Computed values

We ran PBEsol on PtNi3GeSi3 in Pm and found that its cell parameter a is 5.245 Å, its unit-cell edge length b is 3.446 Å, its lattice parameter c is 5.737 Å, its volumetric mass density is 8.458 g/cm^3, its average distance from each atom to its closest neighbor is 2.317 Å and its angle β between the conventional lattice vectors a and c is 90.37 deg.
When W3TaS4Se4 in P3m1 ((0001) plane strained biaxially by -0.8%) is calculated with PBE+D3(BJ), the cell parameter a is 3.226 Å, the lattice parameter c is 24.88 Å, the volumetric mass density is 8.715 g/cm^3, the average distance from each atom to its closest neighbor is 2.471 Å, the shortest S–neighbor distance in the first coordination shell is 2.413 Å and the maximum first-shell S–neighbour separation r_max is 2.436 Å.
When Ti5Al2C3 MAX phase (+1% [0001] uniaxial strain) is calculated with PBE, the cell parameter a is 3.070 Å, the lattice parameter c is 49.05 Å, the volumetric mass density is 4.097 g/cm^3, the average distance from each atom to its closest neighbor is 2.267 Å, the shortest C–neighbor distance in the first coordination shell is 2.076 Å and the maximum first-shell C–neighbour separation r_max is 2.199 Å. Experiment gives unstrained Ti5Al2C3 (R-3m) a = 3.064, c = 48.23 Å (powder, X-ray diffraction).
We ran PBEsol on In5P3As2 in R3m ((0001) plane strained biaxially by +2.4%) and found that its cell parameter a is 4.318 Å, its lattice parameter c is 50.92 Å, its volumetric mass density is 4.950 g/cm^3, its average distance from each atom to its closest neighbor is 2.581 Å, its shortest P–neighbor distance in the first coordination shell is 2.552 Å and its maximum first-shell P–neighbour separation r_max is 2.608 Å.
When GaAl2N3 in P3m1 is calculated with PBE, the cell parameter a is 3.158 Å, the lattice parameter c is 15.29 Å, the volumetric mass density is 4.167 g/cm^3 and the average distance from each atom to its closest neighbor is 1.918 Å.
We ran PBEsol on rock-salt nickel oxide (remark: not the ground state) and found that its cell parameter a is 4.111 Å, its volumetric mass density is 7.143 g/cm^3, its average distance from each atom to its closest neighbor is 2.055 Å, its shortest Ni–neighbor distance in the first coordination shell is 2.055 Å and its maximum first-shell Ni–neighbour separation r_max is 2.055 Å. Experiment gives NiO (Fm-3m) a = 4.177 Å (298 K) and a density of 6.81 g/cm³.
We ran PBE+D3(BJ) on ZrSnS4 in P2/m and found that its cell parameter a is 5.723 Å, its unit-cell edge length b is 3.642 Å, its lattice parameter c is 6.410 Å, its volumetric mass density is 4.205 g/cm^3, its average distance from each atom to its closest neighbor is 2.557 Å and its angle β between the conventional lattice vectors a and c is 91.97 deg.
We ran r2SCAN on Cd5S4Se in Cm ((010) plane strained biaxially by +1%) and found that its cell parameter a is 14.06 Å, its unit-cell edge length b is 4.154 Å, its lattice parameter c is 10.38 Å, its volumetric mass density is 4.845 g/cm^3, its average distance from each atom to its closest neighbor is 2.567 Å and its shortest Se–neighbor distance in the first coordination shell is 2.645 Å.
When La2SO6 in C2/c is calculated with PBE, the cell parameter a is 14.47 Å, the unit-cell edge length b is 4.316 Å, the lattice parameter c is 8.447 Å, the volumetric mass density is 5.349 g/cm^3, the average distance from each atom to its closest neighbor is 1.891 Å and the angle β between the conventional lattice vectors a and c is 107.1 deg. In the lab, it shows a = 14.349, b = 4.285, c = 8.386 Å (powder, neutron and X-ray diffraction, on the paper's own axes) and a density of 5.58 g/cm³ (X-ray density).
We ran PBEsol on TaNbIr2 in P4/mmm and found that its cell parameter a is 2.847 Å, its lattice parameter c is 7.695 Å, its volumetric mass density is 17.52 g/cm^3 and its average distance from each atom to its closest neighbor is 2.781 Å.
When In3GaTe4 in P3m1 ((0001) plane strained biaxially by -3%) is calculated with r2SCAN+D3(BJ), the cell parameter a is 4.125 Å, the lattice parameter c is 17.97 Å, the volumetric mass density is 5.800 g/cm^3, the average distance from each atom to its closest neighbor is 2.730 Å, the shortest Ga–neighbor distance in the first coordination shell is 2.603 Å and the maximum first-shell Ga–neighbour separation r_max is 2.685 Å.
When La2CH2 in I-4m2 (pressurized to 6 GPa) is calculated with r2SCAN, the cell parameter a is 3.940 Å, the lattice parameter c is 14.27 Å, the volumetric mass density is 4.376 g/cm^3, the average distance from each atom to its closest neighbor is 2.308 Å, the shortest H–neighbor distance in the first coordination shell is 2.278 Å and the maximum first-shell H–neighbour separation r_max is 2.354 Å.
When Sc2BiFeO6 in Cm ((001) plane strained biaxially by -1%) is calculated with PBEsol, the cell parameter a is 8.325 Å, the unit-cell edge length b is 5.941 Å, the lattice parameter c is 6.787 Å, the volumetric mass density is 4.460 g/cm^3, the average distance from each atom to its closest neighbor is 1.930 Å and the shortest Sc–neighbor distance in the first coordination shell is 1.942 Å.
When γ-Si3N4 in Fd-3m (at 3 GPa) is calculated with PBEsol, the cell parameter a is 7.722 Å, the volumetric mass density is 4.047 g/cm^3, the average distance from each atom to its closest neighbor is 1.801 Å, the shortest N–neighbor distance in the first coordination shell is 1.771 Å, the maximum first-shell N–neighbour separation r_max is 1.875 Å and the dilatation ΔV/V is -0.945 %. In experiments on Si3N4 (γ (cubic spinel), Fd-3m) at ambient pressure, a = 7.734 Å (synchrotron radiation) and the density is 4.012 g/cm³ (polycrystal).
When BaNi2B2O6 in I4/mcm is calculated with PBE+U, the cell parameter a is 9.235 Å and the lattice parameter c is 7.283 Å.
We ran PBEsol on HfZrO4 (HZO) in Pc and found that its cell parameter a is 5.056 Å, its unit-cell edge length b is 5.035 Å, its lattice parameter c is 5.240 Å, its volumetric mass density is 8.307 g/cm^3, its average distance from each atom to its closest neighbor is 2.063 Å and its angle β between the conventional lattice vectors a and c is 90.16 deg.
We ran PBEsol on Pb3SeTe2 in I4/mmm and found that its cell parameter a is 4.485 Å, its lattice parameter c is 18.97 Å, its volumetric mass density is 8.319 g/cm^3 and its average distance from each atom to its closest neighbor is 3.107 Å.
We ran PBEsol on ScAl3O6 in R3 (+2.4% [0001] uniaxial strain) and found that its cell parameter a is 4.895 Å, its lattice parameter c is 13.54 Å, its volumetric mass density is 3.934 g/cm^3, its average distance from each atom to its closest neighbor is 1.891 Å, its shortest Al–neighbor distance in the first coordination shell is 1.866 Å and its maximum first-shell Al–neighbour separation r_max is 2.025 Å.
When α-germanium nitride ((0001) plane strained biaxially by -2%) is calculated with r2SCAN, the cell parameter a is 8.057 Å, the lattice parameter c is 6.025 Å, the volumetric mass density is 5.372 g/cm^3, the average distance from each atom to its closest neighbor is 1.819 Å, the shortest Ge–neighbor distance in the first coordination shell is 1.809 Å and the maximum first-shell Ge–neighbour separation r_max is 1.842 Å. When unstrained Ge3N4 (α, P31c) is measured, a = 8.202, c = 5.941 Å and the density is 5.25 g/cm³.
We ran PBE on Si2GeO6 in C222 (+0.8% [100] uniaxial strain) and found that its cell parameter a is 5.208 Å, its unit-cell edge length b is 9.091 Å, its lattice parameter c is 5.675 Å, its volumetric mass density is 2.778 g/cm^3, its average distance from each atom to its closest neighbor is 1.639 Å and its shortest Ge–neighbor distance in the first coordination shell is 1.745 Å.
When Pd3Bi2Se2 in C2/m is calculated with PBE, the cell parameter a is 11.96 Å, the unit-cell edge length b is 8.569 Å, the lattice parameter c is 8.535 Å, the volumetric mass density is 9.361 g/cm^3, the average distance from each atom to its closest neighbor is 2.593 Å and the angle β between the conventional lattice vectors a and c is 133.4 deg. When it is measured, a = 11.748, b = 8.433, c = 8.422 Å (293 K, X-ray powder diffraction, on the paper's own axes).
When NbW3Te8 in Pm is calculated with r2SCAN+D3(BJ), the cell parameter a is 6.392 Å, the unit-cell edge length b is 3.528 Å, the lattice parameter c is 13.70 Å, the volumetric mass density is 8.966 g/cm^3, the average distance from each atom to its closest neighbor is 2.750 Å and the angle β between the conventional lattice vectors a and c is 93.39 deg.
We ran PBEsol on FeCo7 in P-6m2 ((0001) plane strained biaxially by +0.8%) and found that its cell parameter a is 4.949 Å, its lattice parameter c is 3.977 Å, its volumetric mass density is 9.219 g/cm^3, its average distance from each atom to its closest neighbor is 2.448 Å, its shortest Fe–neighbor distance in the first coordination shell is 2.452 Å and its maximum first-shell Fe–neighbour separation r_max is 2.475 Å.
We ran PBEsol on hexagonal hafnium diboride ((0001) plane strained biaxially by +0.8%) and found that its cell parameter a is 3.151 Å, its lattice parameter c is 3.434 Å, its volumetric mass density is 11.25 g/cm^3, its average distance from each atom to its closest neighbor is 2.047 Å, its shortest B–neighbor distance in the first coordination shell is 1.819 Å and its maximum first-shell B–neighbour separation r_max is 1.819 Å. In the lab, unstrained HfB2 (AlB2 type, P6/mmm) shows a density of 11.2 g/cm³ (X-ray density). In the lab, unstrained HfB2 (P6/mmm) shows a = 3.142, c = 3.476 Å.
When HfTaAlC in P-3m1 (-1.2% [0001] uniaxial strain) is calculated with PBE, the cell parameter a is 3.195 Å, the lattice parameter c is 13.98 Å, the volumetric mass density is 10.71 g/cm^3, the average distance from each atom to its closest neighbor is 2.382 Å, the shortest Al–neighbor distance in the first coordination shell is 2.868 Å and the maximum first-shell Al–neighbour separation r_max is 3.195 Å.
We ran PBEsol on polar orthorhombic zirconia (-1.2% [001] uniaxial strain) and found that its cell parameter a is 5.272 Å, its unit-cell edge length b is 5.069 Å, its lattice parameter c is 5.013 Å, its volumetric mass density is 6.109 g/cm^3, its average distance from each atom to its closest neighbor is 2.066 Å and its shortest O–neighbor distance in the first coordination shell is 2.037 Å. In experiments on ZrO2 (Pca21), a = 5.26, b = 5.068, c = 5.077 Å (diffraction, on the paper's own axes). In experiments on unstrained ZrO2 (phase not stated), the density is 6.1 g/cm³ (structural zirconia ceramic).
We ran rev-vdW-DF2 on Ge3Bi2Te6 in R3m and found that its cell parameter a is 4.278 Å, its lattice parameter c is 63.89 Å, its volumetric mass density is 6.893 g/cm^3, its average distance from each atom to its closest neighbor is 2.962 Å, its shortest Te–neighbor distance in the first coordination shell is 2.840 Å and its maximum first-shell Te–neighbour separation r_max is 3.275 Å. When it is measured, a = 4.273 Å (powder X-ray diffraction) and the density is 7.15 g/cm³ (directly measured density).
When GeSi11 in P-4m2 ((001) plane strained biaxially by +2.4%) is calculated with PBE, the cell parameter a is 3.976 Å, the lattice parameter c is 16.16 Å, the volumetric mass density is 2.480 g/cm^3, the average distance from each atom to its closest neighbor is 2.398 Å, the shortest Si–neighbor distance in the first coordination shell is 2.393 Å and the maximum first-shell Si–neighbour separation r_max is 2.430 Å.
When Cs3LuV2O8 in P-3m1 is calculated with PBE+U, the cell parameter a is 6.093 Å and the lattice parameter c is 8.489 Å.
We ran PBEsol on KCuVN2 in P-4m2 (-2% uniaxial strain along [110]) and found that its cell parameter a is 3.456 Å, its lattice parameter c is 6.172 Å, its volumetric mass density is 4.091 g/cm^3, its average distance from each atom to its closest neighbor is 2.126 Å, its shortest V–neighbor distance in the first coordination shell is 1.969 Å and its maximum first-shell V–neighbour separation r_max is 1.969 Å.
When HfNb3N4 in Pmm2 (+1.5% biaxial strain in the (010) plane) is calculated with PBEsol, the cell parameter a is 3.036 Å, the unit-cell edge length b is 5.438 Å, the lattice parameter c is 5.266 Å, the volumetric mass density is 9.804 g/cm^3, the average distance from each atom to its closest neighbor is 2.207 Å and the shortest N–neighbor distance in the first coordination shell is 2.192 Å.
We ran PBE+D3(BJ) on Bi4Sb2Te9 in C2/m (-3% [010] uniaxial strain) and found that its cell parameter a is 20.49 Å, its unit-cell edge length b is 4.217 Å, its lattice parameter c is 14.49 Å, its volumetric mass density is 7.568 g/cm^3, its average distance from each atom to its closest neighbor is 3.054 Å and its shortest Te–neighbor distance in the first coordination shell is 2.995 Å.